Computed values

Crystal; Space group; Case; Functional; Remark; Result; experimental value
HgB2CGe; #31; -; rev-vdW-DF2; -; density of states within about 0.2 eV of the Fermi energy 0.232 states/eV per atom; -
CaSrC2O6; #26; (001)-plane biaxial strain: +2.25%; PBEsol; doubtful; hole conductivity effective mass (directional harmonic mean) 3.658 mₑ; -
Fe-Pd compound FePd; #166; -; PBEsol; -; "density of states within about 0.2 eV of the Fermi energy 0.920 states/eV per atom; average Fermi velocity 3.674 10⁵ m/s; spin polarisation in the vicinity of the Fermi level -68.58 %; maximum local spin moment 2.884 μB"; FePd (CuAuI type, P4/mmm): ordered moment = 2.85 μB (for Fe)
3C-SiC; F-43m; -; MEAM (force field); -; relative energy E_rel (reference: R3m structure) -4.48 meV/atom; -
tantalum tungsten nitride TaWN2; #156; (0001)-plane biaxial strain: +3%; PBE; -; "density of states within about 0.2 eV of the Fermi energy 0.663 states/eV per atom; average Fermi velocity 3.125 10⁵ m/s; strain energy per atom 16.96 meV/atom; avg. in-plane stress (+ = tension) 6.819 GPa"; -
Mo-Al compound Mo3Al8; #12; under uniaxial strain of -3% in the [010] direction; SevenNet-0 (machine-learned potential); doubtful: it relaxed to a cell whose proportions differ from the given one's by over 8%; mean atomic volume 15.2 Å³ per atom; -
Pt2Ti2SiGe; #115; uniaxially strained by -3.6% along [100], zero transverse strain; GW (G0W0 from PBEsol); -; theoretical VBM–CBM gap 1.11 eV; -
Cr3Mn3Pt2; P-6m2; -; PBEsol; -; "theoretical density 12.43 g/cm³; ⟨d_NN⟩ 2.427 Å; unit-cell parameter a 5.213 Å; lattice constant c 4.037 Å; average nearest-neighbor distance at the 12-coordinate Cr site 2.550 Å"; -
Sr2ZrSnO6; I4/m; -1% biaxial strain in the (110) plane; PBEsol; -; "lattice constant c 8.161 Å; theoretical density 6.027 g/cm³; ⟨d_NN⟩ 2.152 Å; shortest center-to-vertex distance in the Sr coordination polyhedron 2.581 Å; maximum distance from Sr to its first-shell neighbors 2.850 Å; out-of-plane strain normal to (110) 0.609 %"; -
ZnGeN2; #160; under uniaxial strain of -2% in the [0001] direction; PBEsol; -; mean atomic volume 11.4 Å³ per atom; unstrained ZnGeN2 (Pna21): volume = 11.40 Å³/atom (diffraction)
HgCdSSe; #156; under uniaxial strain of +0.8% in the [0001] direction; PBEsol; without LO-TO splitting; highest-frequency Γ mode without LO–TO splitting 254 cm^-1; -
Ga-Bi compound GaBi; #216; in the GaSb lattice; LDA; -; bulk modulus 72 GPa; -
SiGe7; P-43m; -; PBEsol; -; "unit-cell parameter a 5.652 Å; theoretical density 4.934 g/cm³; ⟨d_NN⟩ 2.433 Å"; -
ordered Zn0.75Hg0.25Te; #38; chemically ordered, Ima2; PW91; doubtful: it includes the strain energy of another functional's geometry; ΔH_f -0.38 eV per atom; -
niobium tungsten sulfide NbWS4; #8; (100)-plane biaxial strain: -1.2%; PBEsol; -; density of states within about 0.2 eV of the Fermi energy 0.464 states/eV per atom; -
MnCuGa2; P4/mmm; -; PET-OMat-S (machine-learned potential); -; "elastic modulus C44 47.85 GPa; polycrystalline Poisson's ratio ν (Hill average) 0.317; polycrystalline longitudinal elastic wave velocity v_l 4.677 km s⁻¹; transverse wave speed c_T in a polycrystalline solid 2.420 km s⁻¹; Debye temperature from elastic constants 338.5 K"; -
GaAlSe3; R-3; -; PBE; -; mean atomic volume 21.7 Å³ per atom; -
ScAg2; I4/mmm; -; PBE; -; "density of states within about 0.2 eV of the Fermi energy 0.414 states/eV per atom; average Fermi velocity 5.064 10⁵ m/s"; -
strontium copper oxide SrCu2O3; #65; -; PBEsol; -; density of states within about 0.2 eV of the Fermi energy 0.312 states/eV per atom; -
tantalum niobium selenide TaNbSe5; #107; under an applied pressure of 2 GPa; PBEsol; -; density of states within about 0.2 eV of the Fermi energy 0.495 states/eV per atom; -
Sc8AlInN10; R-3m; -; PET-OMAD-S (machine-learned potential); -; mean atomic volume 11.0 Å³ per atom; -
SnTiSe2Te2; -; free-standing 2D crystal; r2SCAN; doubtful; WF 5.11 eV; -
Al2NP; #160; -; PBE; -; mean atomic volume 15.3 Å³ per atom; -
strontium iron niobium oxide Sr4FeNbO8; #65; -; PBE+U; -; "unit-cell parameter a 5.655 Å; lattice parameter b 12.76 Å; lattice constant c 5.650 Å"; -